formula	space group	case	method	remark	volume [Å^3/atom]	measured
Zr2PdSb3	P-4m2	+1.5% biaxial strain in the (001) plane	MS-B86bl	-	22.5	-
Ge3Se4O2	P1	-	LDA	-	21.9	-
RhAsSe	P213	at 5 GPa	PBEsol	-	16.8	-
Cs4Rb2PAs	P-6m2	-	PBEsol	-	42.9	-
VWRuC	P-6m2	-	OFR2	-	12.0	-
In2Ge2ScGaTe6	C2	-	r2SCAN	-	28.8	-
MgTi2CSn	P4/mmm	-	PBEsol	-	15.3	-
BaCu2GeS4	P3121	at 3 GPa	AM05	-	20.3	BaCu2GeS4 (P31) at ambient pressure: volume = 21.65 Å³/atom (diffraction)
SrYSi	I4/mmm	-	PET-OMAD-S (machine-learned potential)	-	29.0	-
YNbAl4	F-43m	-	HSE06	-	17.8	-
KYS2	P-3m1	-	r2SCAN	-	26.3	KYS2 (R-3m): volume = 25.54 Å³/atom (293 K, diffraction)
Fe7Pd	Im-3m	-	LAK	-	13.1	-
LuZnGa2	P4/mmm	-	WC	-	17.4	-
YScP	I4/mmm	-	LDA	-	19.6	-
CsKS	R-3m	-	PBEsol	-	37.6	-
PdPtH6	R-3	biaxial ε∥ = -0.8%, (10-10) plane	r2SCAN	-	8.5	-
TiGaSi	Cmcm	biaxial ε∥ = +1.2%, (001) plane	LDA	-	14.6	-
N	P63/mmc	-	HSE06+D3	doubtful: two programs disagree under rev-vdW-DF2	21.7	-
Ca3AuN	Pm-3m	-	HSE06	-	22.6	volume = 22.42 Å³/atom (diffraction)
Sc4Ge2Br3Cl	Cm	-	rev-vdW-DF2	-	24.2	-
V2RhC	R3m	-	PET-OMAD-S (machine-learned potential)	-	11.1	-
4H-ZnS	P63mc	+0.8% uniaxial strain along [0001]	Stillinger-Weber (force field)	-	19.8	unstrained ZnS (4-layer polytype, P63mc): volume = 19.81 Å³/atom (diffraction)
TlSbF4	C2	biaxial ε∥ = -2%, (001) plane	r2SCAN	-	19.1	unstrained TlSbF4 (P21/c): volume = 18.04 Å³/atom (diffraction)
VS2	R-3m	+1.6% biaxial strain in the (0001) plane	LDA	doubtful	16.5	-
HgZnSn2Bi4	I-4	-	SevenNet-l3i5 (machine-learned potential)	-	37.9	-
1T-niobium(IV) selenide	P-3m1	-	BEEF-vdW	-	23.3	NbSe2 (P-6m2): volume = 22.24 Å³/atom (diffraction)
Ti3MoIr2	Cmmm	biaxial ε∥ = +0.5%, (001) plane	MACE-MPA-0 (machine-learned potential)	-	15.2	-
YMgPt2Sb2	P-4m2	-	PET-OMAD-S (machine-learned potential)	-	22.0	-
Zr5Hg	P4/mmm	-	HSE06	-	22.8	-
cadmium germanium diphosphide chalcopyrite	-	-	PET-OMat-S (machine-learned potential)	-	23.1	volume = 22.15 Å³/atom (diffraction)
BeZn3Te4	P-4m2	biaxial ε∥ = +1.2%, (100) plane	PBEsol	-	26.8	-
TiCoNiAl	F-43m	-	PET-OMat-S (machine-learned potential)	-	12.6	-